At the PET-OMat-S (machine-learned potential) level, CeRuFe (#74) (remark: without LO-TO splitting) shows an ω_max(Γ) of 264 cm^-1. At the rVV10 level, ordered HfS1.5Te0.5 (#156) (at the lattice parameters of Pt2S3Te) shows a bulk modulus K of 106 GPa. At the SCAN level, InGaPAs (Pm) (remark: doubtful: it includes the strain energy of another functional's geometry) shows a ΔEf of -0.3 eV per atom. At the r²SCAN+rVV10 level, USi3 (#221) (under biaxial strain of +1.5% in the (001) plane) shows a volume per atom of 16 Å³/atom. In experiments on unstrained USi3 (Pm-3m), the volume is 16.36 Å³/atom (diffraction). According to PBEsol, In3Ga2As3Sb2 (I-4m2) (-1.6% uniaxial strain along [100]) has a volume per atom of 28 Å³/atom. According to r2SCAN, ordered Cd0.25Zn0.75O (#115) (under biaxial strain of -1.5% in the (001) plane) has a volume per atom of 13 Å³/atom. At the PET-OMat-S (machine-learned potential) level, FeSi5 (#140) shows an isotropic shear modulus μ (Hill approximation) of 43.65 GPa, an E_VRH of 117.2 GPa, a C11 of 230.7 GPa, a C12 of 54.51 GPa, a C13 of 69.23 GPa and a C33 of 270.3 GPa. According to r2SCAN, CaPd4O8 (#166) (under biaxial strain of +3% in the (0001) plane) (remark: doubtful: the average over energy may be far from the value at the Fermi level itself, and can even change the other way) has a D(E) averaged from about 0.4 eV below to about 0.4 eV above EF of 0.705 states/eV per atom.